First-principles data

Compound & Space group & lab value & Method & Result \\
\hline
PbTiO$_3$ & Amm2, No. 38 & - & hybrid DFT (HSE06) & computed minimum direct band gap 3.66 eV \\
AgTh3AsO5 & P4/nmm & - & hybrid DFT (HSE06) & computed minimum direct band gap 0.95 eV \\
InZrTaN4 & Ima2, #46 & - & hybrid DFT (HSE06) & computed minimum direct band gap 1.79 eV \\
LiNb$_3$O$_8$ & P31m, No. 157 & LiNb3O8 (P21/c): band gap 3.71 eV (powder, diffuse reflectance) & hybrid DFT (HSE06) & computed minimum direct band gap 4.70 eV; calculated density 5.16 g/cm3 \\
Cs2TeSeS & Cm, #8 & - & hybrid DFT (HSE06) & computed minimum direct band gap 1.79 eV \\
RbSb$_3$O$_4$I$_2$ & P1, No. 1 & - & hybrid DFT (HSE06) & computed minimum direct band gap 3.34 eV \\
K$_2$Li$_3$TlO$_4$ & P$\bar{1}$, No. 2 & - & hybrid DFT (HSE06) & computed minimum direct band gap 3.13 eV \\
In$_2$SnI$_4$ & Cmmm, No. 65 & - & hybrid DFT (HSE06) & computed minimum direct band gap 1.36 eV \\